Computed values

Q: What does WC give for L12 Fe3Pt (space group Pm-3m, No. 221) (120-degree spin ordering)?
A: The calculated band-gap energy is 0.00 eV.

Q: What does HSE06 hybrid DFT give for B1 Ga2 In1 P4 (space group P-4m2, No. 115)?
A: The calculated band-gap energy is 1.23 eV.

Task: estimate the HSE06 hybrid DFT result for the barium strontium aluminum oxide BaSrAl4O8 (space group P1, No. 1).
Answer: calculated band-gap energy 5.92 eV

Task: estimate the HSE06 hybrid DFT result for NbAl6 (space group C2/m) (-1.6% uniaxial strain along [001]).
Answer: calculated band-gap energy 0.00 eV

Task: estimate the DSH result for Al2 Cd2 F2 Ge1 O8 Si1 (space group C2, No. 5) (-0.8% uniaxial deformation along [010]).
Answer: calculated band-gap energy 6.28 eV

Q: What does HSE06 hybrid DFT give for GeHgS2 (space group P3m1)?
A: The calculated band-gap energy is 0.00 eV.

Q: What does r2SCAN meta-GGA give for SiSn (space group F-43m) (-0.75% biaxial strain in the (111) plane)?
A: The calculated band-gap energy is 0.74 eV.

Task: estimate the r2SCAN meta-GGA result for Hg2 Se1 Te3 Zn2 (space group P3m1, No. 156).
Answer: calculated band-gap energy 0.00 eV

Task: estimate the HSE06 hybrid DFT result for the strontium gold arsenide SrAuAs (space group P-6m2, No. 187).
Answer: calculated band-gap energy 0.00 eV

Q: What does TASK give for the titanium tin platinum sulfide TiSnPtS6 (space group P3m1, No. 156) ((0001) plane strained biaxially by +0.8%)?
A: The calculated band-gap energy is 0.66 eV.

Q: What does evGW@r²SCAN give for the cesium lithium iron chloride Cs2LiFeCl6 (space group Fm-3m, No. 225) (remark: not the ground state)?
A: The calculated band-gap energy is 6.04 eV.

Task: estimate the DD-RSH-CAM result for the strontium lead molybdenum oxide SrPbMo2O8 (space group I-4, No. 82) (fixed CaPbMo2O8 cell).
Answer: calculated band-gap energy 4.93 eV

In experiments on InSb (cubic, F-43m), the band gap is 0.18 eV (300 K).
Q: What does OFR2 give for wurtzite InSb (space group P63mc)?
A: The calculated band-gap energy is 0.00 eV.

Q: What does HSE06 hybrid DFT give for Mn4BC (space group P4/mbm)?
A: The calculated band-gap energy is 0.00 eV.

Task: estimate the HSE06 hybrid DFT result for W5Se6Te4 (space group P-3m1) (on the lattice of Pt5Se6Te4).
Answer: calculated band-gap energy 0.00 eV

Q: What does HSE06 hybrid DFT give for the hafnium nickel silicide HfNi3Si4 (space group Pm, No. 6)?
A: The calculated band-gap energy is 0.00 eV.

Q: What does HSE06 hybrid DFT give for V2Nb7 intermetallic (space group C2/m, No. 12) (at 2 gigapascals)?
A: The calculated band-gap energy is 0.00 eV.

Experiment gives Ir (Fm-3m) a band gap of 0 eV (a metal, no gap).
Task: estimate the rMS-RPBEl result for face-centered cubic iridium.
Answer: calculated band-gap energy 0.00 eV

Task: estimate the HSE12s result for C1 N1 Sn4 Zr4 (space group C2/m, No. 12).
Answer: calculated band-gap energy 0.00 eV

Measurements on PbSe0.5Te0.5 (alloy, Fm-3m) find a band gap of 0.3 eV (300 K, optical gap).
Q: What does evGW0@PBEsol give for Pb2 Se1 Te1 (space group Pmn21, No. 31)?
A: The calculated band-gap energy is 0.85 eV.

Q: What does HSE06 hybrid DFT give for IrNi4Ag intermetallic (space group P3m1, No. 156)?
A: The calculated band-gap energy is 0.00 eV.

Task: estimate the MVS result for the iron selenide Fe9Se10 (space group P-1, No. 2).
Answer: calculated band-gap energy 0.00 eV

Q: What does HSE06 hybrid DFT give for CuZn2P2O8 (space group P-1) (-1.2% biaxial strain in the (100) plane)?
A: The calculated band-gap energy is 3.81 eV.

Task: estimate the GGA-PBEsol result for cubic perovskite SrTaO3 (+4.5% biaxial strain parallel to (110), zero out-of-plane strain).
Answer: calculated band-gap energy 0.00 eV